formula, symmetry, system, theory, remark, E_vac − E_F [eV], experiment
beta-zirconium monosilicide, -, "(010) surface plane, film thickness 9.9 Å", DFT (PBE), -, 3.17, -
In4Au, C2/m, "(100) surface plane, film thickness 9.1 Å", rSCAN, -, 4.19, -
Al4Mg, C2/m, "(001) surface plane, film thickness 12.5 Å", AM05, -, 4.09, -
CoFe, -, "(110) film, about 10 Å thick, with Pd for the outermost Fe", r2SCAN meta-GGA, -, 4.91, -
Ni3S2, R32, "(0001) surface, 9.3 Å film", DFT (PBEsol), -, 5.33, -
indium, I4/mmm, "(001) surface plane, film thickness 13.7 Å", optB88-vdW, -, 3.85, In (I4/mmm): work function 4.2 eV
rock salt scandium monosulfide, -, "(110) surface plane, film thickness 14.6 Å", DFT (PBEsol), -, 3.13, -
carbon, -, "substitutional phosphorus dopant in a sheet, 1.39% P doping", DFT (PBEsol), doubtful, 4.26, -
rhombohedral Bi, R-3m, "(0001) surface, 11.6 Å film", DFT (PBEsol), doubtful, 4.23, "Bi (R-3m): work function 4.17 eV (mean of literature values, contact potential)"
B27 titanium monosilicide, -, "(001) surface plane, film thickness 9.9 Å", DFT (PBE), -, 3.99, -
Pt3Li2B, P4_332, "(001) surface plane, film thickness 10.1 Å", DFT (PBEsol), -, 4.39, -
CuBa, P6_3/mmc, "(10-10) surface plane, film thickness 7.7 Å", PBE+D3(BJ), -, 2.64, CuBa (P63/mmc): work function 2.5 eV
RuAg, P-6m2, "(11-20) surface plane, film thickness 8.1 Å", RPBE, -, 4.20, -
Pt2HfCa, Amm2, "(010) surface plane, film thickness 6.8 Å", DFT-LDA, -, 3.61, -
ZrGa2-type Al2Ti, -, "(100) surface plane, film thickness 7.8 Å", DFT (PBE), -, 3.93, -
rutile vanadium dioxide, -, "(100) surface plane, film thickness 4.6 Å", DFT (PBE), -, 5.53, VO2 (P21/c): work function 4.81 eV
CuZrSiAs, P4/nmm, "(100) surface plane, film thickness 9.1 Å", DFT (PBEsol), -, 4.56, -
MoW2Si6, -, "(100) surface slab, film thickness ca. 12 Å, Miller indices {112} in the underlying tetragonal lattice, As substitution at the outermost Si positions", DFT (PBEsol), -, 4.55, -
iron monoboride, Cmcm, "(001) surface plane, film thickness 5.9 Å", DFT (PBE), -, 5.00, FeB (Pnma): work function 3.6 eV
PtTiSe3Te, -, "substitutional arsenic on the tellurium site in a sheet, 1/6 substitution", DFT (PBEsol), doubtful, 4.59, -
ScBiSb2Te6, Cm, "sheet, 3 layers", DFT-LDA, doubtful, 5.73, -
rock salt zinc oxide, -, "(110) surface plane, film thickness 10.6 Å", DFT (PBE), -, 5.04, "ZnO (P63mc): work function 4.84 eV (thermal work function, n-type)"
AuPtLa2, Amm2, "(010) surface plane, film thickness 7.9 Å", optB88-vdW, -, 2.51, -
In2Ir, Fddd, "(010) surface plane, film thickness 10.0 Å", DFT (PBE), -, 4.25, -